Computed values

## trigonal AgGaS$_2$ (silver gallium sulfide) [P3m1, no. 156]
PBEsol results
volume: 18.3 Å³/atom
measured: AgGaS2 (I-42d): volume 21.30 Å³/atom (diffraction)

## IrPtCu3Al5 [P4mm]
MACE-MPA-0 (machine-learned potential) results
volume: 13.5 Å³/atom

## trigonal Hf2 Nb1 Se2 Te4 [P3m1, no. 156]
rev-vdW-DF2 results
volume: 26.8 Å³/atom

## tetragonal Fe1 Ni1 Pt2 [P4/mmm, no. 123], -0.75% isotropic strain within the (001) plane
PET-OMat-S (machine-learned potential) results
volume: 13.5 Å³/atom

## HfAl2C2 [P3m1]
PET-OMat-S (machine-learned potential) results
volume: 13.2 Å³/atom

## rhombohedral Ca1 Cl3 In1 [R3m, no. 160]
PET-OMAD-S (machine-learned potential) results
volume: 30.7 Å³/atom

## Ti2Ag [I4/mmm], -0.75% uniaxial strain along [100]
EAM (force field) results
volume: 17.9 Å³/atom

## 4H-zinc sulfide
Stillinger-Weber (force field) results
volume: 19.7 Å³/atom
measured: volume 19.81 Å³/atom (4-layer polytype, diffraction)

## cubic Bi1 Br6 Cs2 In1 [Fm$\bar{3}$m, no. 225], -1% isotropic strain within the (001) plane
r2SCAN results
volume: 40.4 Å³/atom

## tetragonal Mn2 Si1 V1 [P4/mmm, no. 123], +3% isotropic strain within the (001) plane
WC results
volume: 11.5 Å³/atom

## tetragonal Au2 Cr1 Pd9 [I4/mmm, no. 139], ordered I4/mmm structure with 67% unlike-atom pairs
PBEsol results
volume: 14.9 Å³/atom

## monoclinic Al4 O8 Si1 [C2/m, no. 12], -2.4% isotropic strain within the (001) plane
r2SCAN results
volume: 9.2 Å³/atom

## orthorhombic As1 W1 [Cmcm, no. 63]
LDA results
volume: 15.5 Å³/atom

## trigonal Ga1 In4 N6 Y1 [P3, no. 143]
SevenNet-l3i5+D3(BJ) (machine-learned potential) results
volume: 15.3 Å³/atom

## orthorhombic Cr1 Mn6 Ti5 [Immm, no. 71], uniaxial strain ∥ [010]: -1.5%
PBEsol results
volume: 12.2 Å³/atom

## hexagonal Au1 Mg1 Sc1 [P$\bar{6}$2m, no. 189]
HSE06 results
volume: 20.3 Å³/atom